DFT results

## In$_4$GaNAs$_4$ (space group I4mm)
SevenNet-l3i5 (machine-learned potential) results
remark: without LO-TO splitting
highest-frequency Γ mode without LO–TO splitting: 515 cm⁻¹

## Re$_2$CoGa (space group Fm$\bar{3}$m)
MACE-MPA-0 (machine-learned potential) results
remark: without LO-TO splitting
highest-frequency Γ mode without LO–TO splitting: 196 cm⁻¹

## Nb2C (space group P-3m1), +1% biaxial strain in the (0001) plane
r2SCAN meta-GGA results
remark: without LO-TO splitting
highest-frequency Γ mode without LO–TO splitting: 600 cm⁻¹

## TaIr (space group P4/mmm)
PET-OMat-S (machine-learned potential) results
remark: without LO-TO splitting
highest-frequency Γ mode without LO–TO splitting: 166 cm⁻¹

## TiSi$_2$O$_6$ (space group C222), at 4 GPa
MACE-MPA-0 (machine-learned potential) results
remark: without LO-TO splitting
highest-frequency Γ mode without LO–TO splitting: 1144 cm⁻¹

## TiSnSe$_4$, 2D sheet, -0.75% biaxial strain in its plane
DFT-LDA results
remark: without LO-TO splitting
highest-frequency Γ mode without LO–TO splitting: 278 cm⁻¹

## B2 MgSc (space group Pm-3m), +2% uniaxial strain along [110]
r2SCAN meta-GGA results
remark: without LO-TO splitting
highest-frequency Γ mode without LO–TO splitting: 272 cm⁻¹

## SiSn (space group R$\bar{3}$m)
GFN1-xTB (tight binding) results
remark: without LO-TO splitting
highest-frequency Γ mode without LO–TO splitting: 482 cm⁻¹

## Mg$_2$HfGeO$_6$ (space group R3)
MACE-MPA-0 (machine-learned potential) results
remark: without LO-TO splitting
highest-frequency Γ mode without LO–TO splitting: 666 cm⁻¹

## In2Ga3P5 (space group R3m), at 4 GPa
PET-OMAD-S (machine-learned potential) results
remark: without LO-TO splitting
highest-frequency Γ mode without LO–TO splitting: 388 cm⁻¹

## CdZnO2 (space group P3m1), +1.5% biaxial strain in the (0001) plane
MACE-MPA-0 (machine-learned potential) results
remark: without LO-TO splitting
highest-frequency Γ mode without LO–TO splitting: 498 cm⁻¹

## Cu$_2$InGaO$_4$ (space group P$\bar{3}$m1), +3.38% shear strain between [1-100] and [0001]
DFT-LDA results
remark: without LO-TO splitting
highest-frequency Γ mode without LO–TO splitting: 754 cm⁻¹

## GeTiO4 (space group P-421m), on the lattice of GeSiO4
DFT (PBEsol) results
remark: without LO-TO splitting
highest-frequency Γ mode without LO–TO splitting: 977 cm⁻¹

## Tl2SiF6 (space group Fm-3m)
r2SCAN meta-GGA results
remark: without LO-TO splitting
highest-frequency Γ mode without LO–TO splitting: 714 cm⁻¹
measured: highest zone-centre phonon 690 cm⁻¹ (powder, ATR infrared spectroscopy)

## Cu2GaAlO4 (space group P-3m1), +1.2% biaxial strain in the (0001) plane
DFT (PBEsol) results
remark: without LO-TO splitting
highest-frequency Γ mode without LO–TO splitting: 770 cm⁻¹

## HfNbGe$_4$ (space group F222)
PET-MAD-S 1.6 (machine-learned potential) results
remark: without LO-TO splitting
highest-frequency Γ mode without LO–TO splitting: 249 cm⁻¹

## Li$_4$Rh$_2$HgPb (space group R3m)
MACE-MPA-0 (machine-learned potential) results
remark: without LO-TO splitting
highest-frequency Γ mode without LO–TO splitting: 357 cm⁻¹

## NaYAsBr (space group P4/mmm), -1% biaxial strain in the (001) plane
DFT (PBEsol) results
remark: without LO-TO splitting
highest-frequency Γ mode without LO–TO splitting: 199 cm⁻¹

## TiVO$_4$ (space group I$\bar{4}$m2)
CHGNet 0.3.0 (machine-learned potential) results
remark: without LO-TO splitting
highest-frequency Γ mode without LO–TO splitting: 471 cm⁻¹

## MgCl2 (space group Pnnm)
PET-OMAD-S (machine-learned potential) results
remark: without LO-TO splitting
highest-frequency Γ mode without LO–TO splitting: 314 cm⁻¹

## MgHgS$_2$ (space group R3m)
DFT (PBEsol) results
remark: without LO-TO splitting
highest-frequency Γ mode without LO–TO splitting: 328 cm⁻¹

## SrCaRu$_2$O$_6$ (space group I$\bar{4}$2m)
SevenNet-l3i5 (machine-learned potential) results
remark: without LO-TO splitting
highest-frequency Γ mode without LO–TO splitting: 561 cm⁻¹

## TaIrCo$_2$ (space group P4/mmm)
DFT (PBEsol) results
remark: without LO-TO splitting
highest-frequency Γ mode without LO–TO splitting: 245 cm⁻¹

## alpha-CsCl (space group Pm$\bar{3}$m)
PBE+D3(BJ) results
remark: without LO-TO splitting
highest-frequency Γ mode without LO–TO splitting: 90 cm⁻¹
measured: CsCl (Pm-3m): highest zone-centre phonon 101 cm⁻¹ (film, far-infrared transmission)

## CdSb-type ZnSb, +1% uniaxial strain along [100]
MACE-MPA-0+D3(BJ) (machine-learned potential) results
remark: without LO-TO splitting
highest-frequency Γ mode without LO–TO splitting: 201 cm⁻¹
measured: unstrained ZnSb (orthorhombic, Pbca): highest zone-centre phonon 195 cm⁻¹ (single crystal, infrared reflectivity)

## PdMoS$_4$ (space group Imma)
PET-MAD-S 1.6 (machine-learned potential) results
remark: without LO-TO splitting
highest-frequency Γ mode without LO–TO splitting: 371 cm⁻¹

## Mo$_3$Ni$_2$Si$_{10}$ (space group I4/mmm)
PET-OMat-S (machine-learned potential) results
remark: without LO-TO splitting
highest-frequency Γ mode without LO–TO splitting: 401 cm⁻¹

## Ru$_3$Co$_6$Ag$_5$ (space group P3m1)
SevenNet-0 (machine-learned potential) results
remark: without LO-TO splitting
highest-frequency Γ mode without LO–TO splitting: 322 cm⁻¹

## BaSrZr$_2$O$_6$ (space group Amm2)
DFT (PBEsol) results
remark: without LO-TO splitting
highest-frequency Γ mode without LO–TO splitting: 755 cm⁻¹

## SrCaHf2O6 (space group Imm2)
DFT-LDA results
remark: without LO-TO splitting
highest-frequency Γ mode without LO–TO splitting: 834 cm⁻¹

## CdHgSe2 (space group P-4m2), -4.5% biaxial strain in the (001) plane
DFT (PBE) results
remark: without LO-TO splitting
highest-frequency Γ mode without LO–TO splitting: 170 cm⁻¹

## Bi2O2S (space group I4/mmm)
PET-MAD-S 1.6 (machine-learned potential) results
remark: without LO-TO splitting
highest-frequency Γ mode without LO–TO splitting: 453 cm⁻¹